Simulation summary

monoclinic Nb2NiAs (P2_1/m) was studied in DFT-r2SCAN, where its average volume per atom equals 15.4 Å^3/atom. Within DFT-r2SCAN, Ti3Ge (I-4) is found to have an average volume per atom of 16.8 Å^3/atom. a (213)-oriented tetragonal SrIr2In2 surface (I4/mmm) was studied in r2SCAN+rVV10, where its vacuum work function equals 3.82 eV. 1T-ZrS2 (P-3m1) was studied in full matrix elements in PBEsol, on HSE06's bands, where its μ_n computed using full matrix elements equals 30 cm² V⁻¹ s⁻¹. a (331)-oriented cubic boron monoarsenide surface (F-43m) was studied in DFT-r2SCAN (remark: may be polar), where its surface energy per unit area equals 1.90 J/m². Within r2SCAN+rVV10, CaGa2P2 (P63/mmc) is found to have a phonon thermal conductivity κ_ph in the direction where it is highest, from the Boltzmann equation with r2SCAN at 300 K of 11.49 W/m-K. Within linear response in r2SCAN, monoclinic Sc5NbN4 (C2/m) is found to have an electron-phonon coupling constant λ of 0.29. Within DD-RSH-CAM with spin-orbit coupling, rhombohedral ordered Ga0.5Al0.5Sb (R3m) is found to have a theoretical energy gap of 0.88 eV. Within DFT-r2SCAN, a (11-2)-oriented monoclinic Nb3Rh7 surface (C2/m) is found to have a surface energy per unit area of 2.38 J/m². monoclinic YSc3O6 (P2_1/m) was studied in r2SCAN with the gap of HSE06, with independent particles, where its largest principal refractive index in the long-wavelength limit equals 2.07 and its effective single-oscillator energy equals 9.6 eV. Within DFT-r2SCAN, SrZr(BO3)2 (R-3) is found to have an a-axis lattice thermal conductivity at 300 K (r2SCAN, phonon BTE) of 5.24 W/m-K, a b-axis lattice thermal conductivity at 300 K from the Boltzmann transport equation with r2SCAN of 5.24 W/m-K, a lattice thermal conductivity κ_L in the c direction at 300 K from the phonon BTE with the r2SCAN functional of 3.50 W/m-K, a Λ_50 at 300 K (phonon BTE, r2SCAN) of 17.0 nm, a r2SCAN-BTE orientationally averaged lattice thermal conductivity at 300 K in the isotopically pure limit of 4.73 W/m-K and a 4ph scattering rate Γ_4ph normalised by the total rate for heat-carrying modes at 300 K (BTE with r2SCAN force constants) of 9.1 %. Within r2SCAN, from the Fermi surface, orthorhombic Sc5Ge4 (Pnma) is found to have a mean plasma frequency of 2.04 eV. Within r2SCAN, with a whole hole, orthorhombic dimercury(I) monofluorophosphate (Hg2PO3F) (Ibam) (element: O, hole: whole) is found to have an O K-edge energy at the first inflection point (full core hole) of 532.2 eV, an energy of the first absorption maximum at the oxygen K edge in the full-core-hole (FCH) approximation of 532.8 eV, a σ_abs at the first O K-edge XAS peak (FCH) of 0.431 Mb and a photon energy of the most intense O 1s NEXAFS resonance with a full core hole of 536.9 eV. rhombohedral lanthanum cobaltate was studied in DFT-HSE06 (remark: with a line 84% as strong at 437 cm⁻¹), where its HSE06 frequency of the most intense IR mode equals 538 1/cm. cubic Zr3TlS (Pm-3m) was studied in DFT-r2SCAN, where its formation enthalpy equals -0.53 eV/atom. Hf2Zr2N3 (C2/m) was studied in the Boltzmann equation for a metal (r2SCAN, scaled by Ziman's formula, with PBEsol's spin-orbit correction), where its electrical resistivity due to phonon scattering at 77 K in the Ziman approximation, using r2SCAN with any correction for spin-orbit interaction equals 3.69 micro-ohm cm. orthorhombic lithium aluminum diselenide (LiAlSe2) (Pna2_1) was studied in DFT-r2SCAN, where its formation enthalpy equals -1.26 eV/atom. rhombohedral Ni4AlSi3 (R3) was studied in DFT-PBEsol, where its average volume per atom equals 11.3 Å^3/atom. orthorhombic Sr4N2Cl5 (Immm) was studied in vdW-DF3-opt2, where its magnetization M equals 0.00 μ_B/atom. Within DFT-HSE06, monoclinic ordered AgInTe1.5Se0.5 (C2) is found to have a theoretical smallest direct band-gap energy E_g,dir of 0.92 eV. The (20-21) surface of ThRhGa (P-62m) was studied in DFT-r2SCAN, where its surface energy per unit area equals 1.36 J/m². monoclinic Pr2NiMnO6 (P2_1/c) was studied in r2SCAN+U, with HSE06's ε∞, where its static dielectric constant ε_0 equals 18.6. In experiments on it, the static permittivity is 23 (dielectric measurement without dispersion). Within DFT-r2SCAN, Ga2GeSe (I-42d) is found to have an ε_∞ (r2SCAN) of 12.30. tetragonal Fe5Pd (P4/mmm) was studied in DFT-r2SCAN, where its average volume per atom equals 12.4 Å^3/atom. orthorhombic strontium orthoplumbate (Sr2PbO4) (Pbam) was studied in DFT-HSE06, where its theoretical energy gap equals 2.63 eV. Measurements on it find a band gap of 1.75 eV (orthorhombic Pbam, powder, 300 K, UV-Vis diffuse reflectance). Within DFT-r2SCAN, SrAl2Si2 (P-3m1) is found to have an incompressibility of 64 GPa. In experiments on it, the bulk modulus is 64 GPa (alpha, trigonal CaAl2Si2-type, powder, 300 K, high-pressure synchrotron XRPD). tetragonal ordered CuGa0.5Al0.5Te2 (I-4) (temperature: 900, bands: hse06, carriers: electrons, doping: 19) was studied in strained cells' stresses (r2SCAN), where its longitudinal elastic constant c_l (input to AMSET) equals 92 GPa. tetragonal Sc5Ga2Bi (I4/mcm) was studied in DFT-r2SCAN, where its mean interband contribution to Im ε between 800 and 2500 nm equals 26.2, its average 700–1350 nm optical absorption per particle volume for a small spherical nanoparticle in water equals 5.9 μm² per μm³ and its average 400–700 nm optical absorption per particle volume for a small spherical nanoparticle in water equals 18.6 μm² per μm³. Ni2Rh (Immm) was studied in DFT-r2SCAN, where its calculated density equals 10.31 g cm⁻³, its formation energy ΔE_cp relative to the most competing phases equals 6 meV/atom and its atomisation energy per atom equals 4.89 eV/atom. MgNi3Si2 (P63/mmc) (pair: Mg Si) was studied in a learned potential, where its lowest energy to swap two atoms with a machine-learned force field (MLFF-optimized cells, not reoptimized by DFT) equals 1.74 eV and its E(lowest other ordering) − E(crystal) from an ML potential (ML-relaxed cells without DFT relaxation, smallest cells only unless clearly negative in another) equals 115 meV/atom. tetragonal BaCu2O2 (I4_1/amd) (temperature: 300, mass of: Ba, mass: 87.6) was studied in Boltzmann equation in r2SCAN+U, with Ba's mass set to 87.6, where its directionally averaged κ_L at 300 K from the r2SCAN+U phonon BTE with one element's mass altered equals 2.81 W/m-K, its maximum directional κ_lat at T = 300 K from the phonon BTE with r²SCAN+U force constants and an artificial mass for one element equals 3.00 W/m-K, its r2SCAN+U BTE phonon thermal conductivity κ_ph in the direction of poorest heat conduction at 300 K, with one element's atomic mass changed equals 2.41 W/m-K, its ratio of highest to lowest directional lattice thermal conductivity at 300 K from the Boltzmann transport equation with r2SCAN+U and a modified atomic mass for one element equals 1.25, its average κ_L without isotope scattering at 300 K (r2SCAN+U BTE, one element's mass changed) equals 2.82 W/m-K and its r2SCAN+U BTE mode-averaged phonon linewidth normalized by frequency at 300 K with mass substitution on one element equals 4.07 %. Within r2SCAN+rVV10, quasi-harmonic to first order, tetragonal Nb3Se2 (I4/mmm) is found to have a r2SCAN-calculated mean Grüneisen constant at 300 K of 0.61.